Computed values

Formula, Space group, Case, observed, Theory, Remark, Magnetic moment per atom [μB per atom]
Ga₈Co₄Ca, "I4/mmm, tetragonal", -, -, DFT (PBE), -, 0.00
SnRuSr₂O₆, "P4/mmm, tetragonal", -, -, r2SCAN meta-GGA, doubtful, 0.20
B2 MnNi, -, -4.5% uniaxial strain along [111], -, revPBE, -, 2.21
MnGaSr₂O₅F, "Pmmm, orthorhombic", +3% shear strain between [100] and [001], -, HSE06 hybrid DFT, not the ground state, 0.30
CoRh, "P6̄m2, hexagonal", -, -, SCAN, -, 1.34
FeMn₂CGa, "P4/mmm, tetragonal", -, -, DFT (PBEsol), -, 0.73
MgFe₂O₄ (magnesium ferrite), "I4₁/amd, tetragonal", -1.6% uniaxial strain along [100], "unstrained MgFe2O4 (spinel, Fd-3m): saturation moment per atom 0.157 μB (extrapolated to 0 K)", HSE06 hybrid DFT, -, 0.00
Ta₂FeMnO₈, "Cm, monoclinic", -, -, PBE+U, -, 0.08
HfTiV2O8, Imm2, -, -, DFT (PBE), -, 0.17
VSSe, "P3m1, trigonal", -, -, PBE+D3(BJ), -, 0.26
FeMnAg₂O₃, "P2₁2₁2₁, orthorhombic", -, -, PBE+U, -, 0.14
VWTi₂O₈, "Cmmm, orthorhombic", -, -, DFT (PBEsol), not the ground state, 0.22
B2 AuTi, -, -, -, r2SCAN meta-GGA, -, 0.56
Cd2CoGeO5, P21, -, -, PBE+U, -, 0.33
FeCoNi2, F-43m, -, -, revPBE, -, 1.41
HfVO4, Cmmm, -, -, BLYP, -, 0.17
CuSb₂VO₆, "P2₁/c, monoclinic", -, -, PBE+U, -, 0.00
Ba3YNiO6, R-3c, -, -, PBE+U, -, 0.09
Ga₃AuCr₃Ti₂, "P6₃/mcm, hexagonal", -, -, DFT (PBE), -, 0.85
L12 Ni3Mn, Pm-3m, -, "saturation moment per atom 1.1 μB (Cu3Au type, 0 K, ordered)", DFT (PBE), -, 1.20
CuCoW₆, "Pm3̄, cubic", -, -, MS2, -, 0.25
Pd₂NdSi₂, "I4/mmm, tetragonal", +0.8% biaxial strain in the (001) plane, -, WC, -, 0.67
Ni₃EuC, "Imma, orthorhombic", -, -, PBE+U, -, 1.40
Nb₂EuO₆, "P4/mmm, tetragonal", -1% uniaxial strain along [001], -, DFT (PBEsol), -, 0.74
Al₂CoB₆, "R3̄m, rhombohedral", -, -, DFT (PBEsol), -, 0.18
Ba3TaTi2O9, P4/mmm, -1.5% uniaxial strain along [100], -, revPBE, -, 0.03
Fe₂V₄C, "Fd3̄m, cubic", -, -, DFT (PBE), -, 0.00
Co₂Mn₂N, "Cmmm, orthorhombic", +1.5% shear strain between [010] and [100], -, DFT (PBE), -, 1.36
NiFe, Pm-3m, -, "Fe0.5Ni0.5 (alloy, Fm-3m): saturation moment per atom 1.56 μB (single crystal, 300 K, disordered, volume magnetization)", DFT (PBEsol), -, 1.70
MnFeNi, I4mm, -, -, r2SCAN meta-GGA, -, 0.00
NaFeF₃ (sodium iron trifluoride), "Cmcm, orthorhombic", spins alternating (001) planes, -, PW91, -, 0.00
Heusler GaMnCo₂, -, +1.5% uniaxial strain along [110], "unstrained GaMnCo2 (Fm-3m): saturation moment per atom 1.035 μB (5 K, magnetometry)", DFT (PBE), -, 1.03